PBE0@PBE predicts that BN in P-6m2 (started as P-6m2) has a calculated E_gap of 6.4 eV. In experiments on it, the optical gap is 6.04 eV (deep-UV cryogenic micro-photoluminescence of the exciton).
HSE06@PBE predicts that a 2D sheet of Hf₂S₄Se₂Zr (uniaxial Δa/a_0 = +0.8%, with a the shortest lattice vector) has a calculated E_gap of 1.9 eV.
DFT (r2SCAN) predicts that hexagonal AuGaO₂ in #194 (remark: doubtful: the gap is so narrow that the bands may be crossed or inverted) has a calculated E_gap of 0.1 eV.
HSE06@PBE predicts that spinel cadmium gallate (under biaxial strain of +1% in the (001) plane) has a calculated E_gap of 3.2 eV. Experiment gives unstrained CdGa2O4 (Fd-3m) a band gap of 3.5 eV (powder, diffuse reflectance).
rVV10 gives a sheet of In5GaSe6 (+1.2% biaxial strain in its plane) a calculated E_gap of 1.1 eV.
DFT (r2SCAN) gives FeRu in Pm-3m (remark: not the ground state) a calculated E_gap of 0.0 eV.
optB88-vdW predicts that tetragonal CN₃Nb₂Ta₂ in #139 has a calculated E_gap of 0.0 eV.
HSE06@PBE gives paraelectric lithium tantalate a calculated E_gap of 5.2 eV. Experimentally, LiTaO3 (R3c) has a band gap of 4.7 eV.
GW (G0W0 from PBEsol) predicts that rhombohedral NaOH (sodium hydroxide) in #160 ([0001]–[112̄0] shear strain: +2.25%) has a calculated E_gap of 6.4 eV.
hybrid DFT (HSE06) predicts that cubic BaFeO₃ in #221 ([001]–[110] shear strain: +1.5%) has a calculated E_gap of 0.0 eV.
WC predicts that monoclinic Mg₄Pb₄S₇Se in #8 (under biaxial strain of +1% in the (100) plane) has a calculated E_gap of 1.3 eV.
HSE06@PBE gives hexagonal MoO₄W in #187 a calculated E_gap of 1.2 eV.
hybrid DFT (HSE06) gives rhombohedral barium titanate (ε_[0001] = -1%, uniaxial) a calculated E_gap of 3.9 eV. When BaTiO3 (P4mm) is measured, the band gap is 3.3 eV (n-type).
PW91 gives 1T-hafnium diselenide in #164 (under biaxial strain of +3% in the (0001) plane) a calculated E_gap of 0.3 eV. In the lab, HfSe2 (P-3m1) shows a band gap of 1.13 eV (n-type).
DFT (PBE) gives orthorhombic C₂Nb₂STa₂Te in #25 (ε_[010] = +1%, uniaxial) a calculated E_gap of 0.0 eV.
PBE+D3(BJ) predicts that orthorhombic Sb₂Se₃ (antimony selenide) in #62 (ε_[010] = +0.75%, uniaxial) has a calculated E_gap of 0.8 eV. When unstrained Sb2Se3 (orthorhombic, Pnma) is measured, the band gap is 1.2 eV (0 K, approximate).